DFT results

When CrMo5N8Ti2 (space group P3m1) (+3% biaxial strain in (0001), no Poisson relaxation) is calculated with DFT-PBE, the average distance from each atom to its closest neighbor is 2.170 Å, the min. N–1NN distance is 2.119 Å and the longest N bond length in the first coordination shell is 2.284 Å.
We ran HSEsol on AlBN2 (space group R3m) and found that its computed band-gap energy is 4.29 eV.
We ran DFT-PBE on a 2D slab of MoReTe4 and found that its average distance from each atom to its closest neighbor is 2.707 Å, its z_max − z_min of the atomic positions is 4.039 Å, its lattice constant a is 3.412 Å, its b is 6.286 Å and its ⟨d_NN⟩ (Te site, 3-fold coordination) is 2.752 Å.
We ran DFT (LDA) on B7InN8 (space group Amm2) and found that its computed band-gap energy is 0.25 eV.
When Al4Te2SeS (space group P3m1) (+2% uniaxial strain along [1-100]) is calculated with HSE06@PBE, the computed lowest direct band-gap energy E_dir is 1.980 eV.
When barium aluminum tantalate (Ba2AlTaO6) (space group P4/mmm) is calculated with DFT-PBEsol, the lattice constant a is 4.001 Å, the lattice parameter c is 8.014 Å, the mass density is 7.487 g cm⁻³, the average distance from each atom to its closest neighbor is 2.133 Å, the min. Al–1NN distance is 2.001 Å and the longest Al bond length in the first coordination shell is 2.032 Å.
We ran DFT-PBEsol on ordered Ge0.125Si0.875 (space group Pmm2) (remark: doubtful) and found that its electron effective mass is 0.33 m₀.
We ran PBEsol0 on Sr2ZrSnO6 (space group I4/m) and found that its computed lowest direct band-gap energy E_dir is 6.237 eV.
We ran WC on Al2CuTa (space group I4/mmm) (shear strain of +3.38% between the [100] and [001] directions) and found that its computed band-gap energy is 0.00 eV.
When CrN3NbTi (space group P-3m1) is calculated with DFT-PBEsol, the formation energy is -1.23 eV per atom.
When LaZnPO (space group P4/nmm) (+1% biaxial strain in the (100) plane) is calculated with DFT-r2SCAN, the harmonic mean of the directional hole effective masses is 0.439 m₀, the E(ε) − E(0) is 1.831 meV per atom and the mean biaxial stress (tension positive) is 1.659 GPa.
When CoMoSi (space group F-43m) ((001) in-plane biaxial strain of -1%) is calculated with DFT-PBE, the net magnetic moment μ is 0.23 Bohr magnetons per atom.
We ran DFT (LDA) on IrNiRu2 (space group P2/m) (external pressure of 5 GPa) and found that its electronic DOS in a window of about ±0.2 eV centered on the Fermi energy is 1.164 states/eV per atom and its avg. Fermi velocity v_F is 4.043 10⁵ m/s.
When yttrium tantalate (YTaO4) (space group P-4m2) (external pressure of 4.5 GPa) is calculated with DFT-PBE, the computed lowest direct band-gap energy E_dir is 2.950 eV. In the lab, YTaO4 (C2/c) at ambient pressure shows a band gap of 5.0 eV (transmittance).
We ran PET-OMAD-S (machine-learned potential) on Pb4Se5Sn (space group I4/mmm) (shear strain of +1.5% between the [100] and [001] directions) and found that its E(ε) − E(0) is 0.205 meV per atom and its σ_shear is 0.152 GPa.
When AlCu2GaO4 (space group P-3m1) ((0001) in-plane biaxial strain of -1.2%) is calculated with DFT-PBEsol, the strain component in the direction normal to (0001) is 0.459 %.
We ran r2SCAN+D3(BJ) on B5InN6 (space group P-62m) and found that its formation energy is -0.84 eV per atom.
We ran DFT-PBEsol on Al2GaO6Sc (space group I-42m) and found that its mass density is 4.729 g cm⁻³, its average distance from each atom to its closest neighbor is 1.894 Å, its lattice constant a is 5.161 Å, its lattice parameter c is 6.976 Å and its ⟨d_NN⟩ (Ga site, 8-fold coordination) is 2.308 Å.
We ran GFN1-xTB (tight binding) on ordered In0.6Al0.4P (space group R3m) and found that its cell volume per atom is 24.3 Å^3/atom.
We ran DFT-PBE on AsIn4N3 (space group Pmm2) and found that its mass density is 6.367 g cm⁻³, its average distance from each atom to its closest neighbor is 2.258 Å, its lattice constant a is 3.709 Å, its b is 7.621 Å, its lattice parameter c is 5.316 Å and its avg. 1NN shell distance (In site) is 2.224 Å.
When CoIrNiTa (space group Pmmm) is calculated with DFT (LDA), the cell volume per atom is 12.5 Å^3/atom.
When C15 HfZn2 (space group Fd-3m) is calculated with vdW-DF-C09, the cell volume per atom is 15.8 Å^3/atom. In the lab, it shows a volume of 16.34 Å³/atom (diffraction).
When W4S3Se5 (space group P3m1) (-3% biaxial strain in the (0001) plane) is calculated with PBE+D3(BJ), the E(ε) − E(0) is 29.97 meV per atom and the mean biaxial stress (tension positive) is -8.778 GPa.
When CoNiPt2Si4 (space group Pm) is calculated with MACE-MPA-0 (machine-learned potential), the cell volume per atom is 13.6 Å^3/atom.